Simulation summary

Calculations on TaCo (#221) with GGA-PBEsol (remark: not the ground state; doubtful) yield a net spin moment of 0.66 Bohr magnetons per atom.

Calculations on Mg6O5S (#10) (uniaxial strain ∥ [010]: -1.5%) with GGA-PBEsol yield a strain energy per atom of 1.960 meV atom⁻¹ and an applied uniaxial stress (σ > 0 for tension) of -3.760 GPa.

Calculations on Mo4Se5Te3 (#156) with PBE+D3(BJ) yield a formation energy per atom of -0.50 eV per atom.

Calculations on ScInAl2O6 (#146) (+1% biaxial strain parallel to (11-20)) with RPBE yield a calculated lowest direct band-gap energy E_dir of 3.167 eV.

With MACE-MPA-0 (machine-learned potential), we obtain for LiBiHf2O6 (#146) a formation energy per atom of -2.85 eV per atom.

With PET-OMat-S (machine-learned potential), we obtain for Te2P2O9 (Cc) (+1.5% uniaxial strain along [100]) an atomic volume of 14.0 Å³/atom. Experiment gives unstrained Te2P2O9 (Cc) a volume of 13.21 Å³/atom (298 K, diffraction).

With GGA-PBEsol, we obtain for CoMnP (P-62m) (started as P-62m) an atomic volume of 10.8 Å³/atom. Experiment gives CoMnP (Pnma) a volume of 11.63 Å³/atom (diffraction).

With r2SCAN+D3(BJ), we obtain for indium tribromide (#14) an atomic volume of 34.3 Å³/atom. In experiments on InBr3 (C2/m), the volume is 30.33 Å³/atom (diffraction).

Calculations on InGaS2 (#187) (+2% biaxial strain parallel to (0001)) with PET-OMAD-S+D3(BJ) (machine-learned potential) yield an atomic volume of 23.0 Å³/atom.

With GGA-PBEsol, we obtain for CuSnF6 (#148) (uniaxial strain ∥ [0001]: -1%) a D(E) averaged from about 0.2 eV below to about 0.2 eV above EF of 0.507 states/eV per atom, a spin polarisation of the electronic states near the Fermi level of -100 %, a largest single-site spin moment (m_max) of 0.769 μ_B, a strain energy per atom of 0.119 meV atom⁻¹ and an applied uniaxial stress (σ > 0 for tension) of -0.495 GPa.

Calculations on CdHgBe2Se4 (P3m1) with PET-OMat-S (machine-learned potential) yield a minimum optical phonon frequency ω_min at the Γ point (imaginary modes negative) of 28.01 cm^-1.

Calculations on PdMnSbBi (P3m1) (+1.5% biaxial strain in the (0001) plane) with GGA-PBEsol yield a unit-cell parameter a of 4.242 Å, a c of 5.452 Å, a crystallographic density Dx of 9.616 g/cm3, an average nearest-neighbour interatomic distance of 2.724 Å, a d_min(Pd–first shell) of 2.650 Å and a longest Pd–X distance (X = first-shell neighbor) of 2.818 Å.